Computed values

| Crystal | Symmetry | System | Theory | Remark | Result | experimental value |
|---|---|---|---|---|---|---|
| AuNiPdSn2 | P3m1, trigonal | substitutional Sb impurity at the Sn site (SbSn) (next to 3 Ni and 3 Pd), substituted fraction x = 1/12 | rMS-RPBEl | - | near-Fermi-level density of states (DOS, window half-width ≈ 0.4 eV) 0.381 states/eV per atom | - |
| BrClZr | - | neutral Br-on-Cl antisite defect (BrCl) in a sheet, 36-atom supercell | DFT (PBEsol) | - | CBM depth below vacuum 3.88 eV | - |
| AuInScZn(1 1 0) surface | F-43m, cubic | d_slab = 11.7 Å | MVS | - | theoretical VBM–CBM gap 0.00 eV | - |
| Ag2Ga9Mg3(1 0 0) surface | C2/m, monoclinic | d_slab = 12.0 Å | HSE12 | doubtful: it includes the strain energy of another functional's geometry | γ_surf 0.78 J m⁻² | - |
| Ag5Al2(1 1 0) surface | I4/mmm, tetragonal | d_slab = 8.7 Å | hybrid DFT (HSE06) | doubtful | E_vac − EF 4.27 eV | - |
| Ta4NiAl | P4/mcc | Sn substituting for Al, 1 in 4 | r2SCAN-L | - | near-Fermi-level density of states (DOS, window half-width ≈ 0.4 eV) 0.722 states/eV per atom | - |
| GeNb2Ni2Si(0 1 0) surface | Pmc21, orthorhombic | d_slab = 14.2 Å | OFR2 | - | E_vac − EF 4.08 eV | - |
| CuORb | I4/mmm, tetragonal | substitutional Sr impurity at the Rb site (SrRb), substituted fraction x = 1/12 | DFT (r2SCAN) | - | cell length a 9.417 angstrom; lattice constant c 5.797 angstrom; mean distance between the dopant and its 4 nearest neighbours 2.507 angstrom; volume change per atom -1.663 % | - |
| SrAg2 | C2/c | - | DFT (PBEsol) | - | volume per atom 24.5 Å3/atom | SrAg2 (Imma): volume = 25.57 Å³/atom (diffraction) |
| SSn3Zr5 | P63/mcm, hexagonal | neutral native Sn interstitial (Sn_i), 36-atom supercell | hybrid DFT (HSE06) | doubtful: the average over energy may be far from the value at the Fermi level itself, and can even change the other way | near-Fermi-level density of states (DOS, window half-width ≈ 0.4 eV) 0.361 states/eV per atom | - |
| IrSnTe4 | C2/m | - | PET-MAD-S 1.6 (machine-learned potential) | - | B0 42 GPa | - |
| AlO4W | Pmmm, orthorhombic | - | LAK | - | theoretical VBM–CBM gap 0.00 eV | - |
| InPt2Sc | - | (110) slab, approx. thickness 9 Å, Al instead of the outermost In | DFT (LDA) | - | near-Fermi-level density of states (DOS, window half-width ≈ 0.2 eV) 0.459 states/eV per atom | - |
| LaP2Y | R-3m, rhombohedral | - | r2SCAN+D3(BJ) | - | near-Fermi-level density of states (DOS, window half-width ≈ 0.4 eV) 0.087 states/eV per atom | - |
| AgAuIn6Ni4 | P2/m, monoclinic | - | BEEF-vdW | - | near-Fermi-level density of states (DOS, window half-width ≈ 0.4 eV) 0.464 states/eV per atom | - |
| Co6Fe5Ga | Immm, orthorhombic | neutral Fe vacancy (VFe) (site 1 of 3), supercell size: 24 atoms, reference: pure elements | DFT (r2SCAN) | - | formation enthalpy 3.22 eV | - |
| AuC2Cs(1 1 0) surface | P4/mmm, tetragonal | d_slab = 13.4 Å | hybrid DFT (HSE06) | - | average distance from each atom to its closest neighbor 1.967 angstrom; z_max − z_min of the slab's atomic positions 10.18 angstrom; closest atom–atom distance 1.235 angstrom | - |
| GeLa4Sb | - | (001) slab, around 9 Å in thickness, indices relative to the ordered structure's axes, outermost Sb exchanged for P | DFT (r2SCAN) | - | theoretical VBM–CBM gap 0.00 eV | - |
| Bi2Sb2Te3 | R-3m, rhombohedral | - | PET-OMat-S+D3(BJ) (machine-learned potential) | - | volume per atom 32.3 Å3/atom | - |
| CdCu6Mg3Si2 | P3m1, trigonal | - | DFT (r2SCAN) | - | calculated density 6.112 g/cm^3; average distance from each atom to its closest neighbor 2.562 angstrom; cell length a 4.999 angstrom; lattice constant c 7.818 angstrom; average distance from Mg to its 16 nearest neighbors 2.920 angstrom; average distance from Cd to its 16 nearest neighbors 2.924 angstrom | - |
| Ge3NiY2 | P6/mmm, hexagonal | substitutional Fe impurity at the Ni site (FeNi), substituted fraction x = 1/4 | MACE-MPA-0 (machine-learned potential) | - | ΔE_sub 1.02 eV | - |
| rhombohedral BiFeO3 | R3c | - | DFT (PBEsol) | - | theoretical widest band gap in the vicinity of the Fermi level 0.827 eV; theoretical energy gap between occupied and unoccupied states 0.827 eV | - |
| C15 HfCo2 | Fd-3m | Ni substituting for Co, 1 in 16 | DFT (PBEsol) | - | near-Fermi-level density of states (DOS, window half-width ≈ 0.4 eV) 1.265 states/eV per atom; spin polarization near the Fermi level -15.60 %; total magnetic moment per cell 4.88 μB; largest single-site spin moment (m_max) 0.384 μB | - |
| N4Ti4V(0 0 1) surface | I4/m, tetragonal | d_slab = 8.4 Å | DFT (PBEsol) | - | E_vac − EF 3.19 eV | - |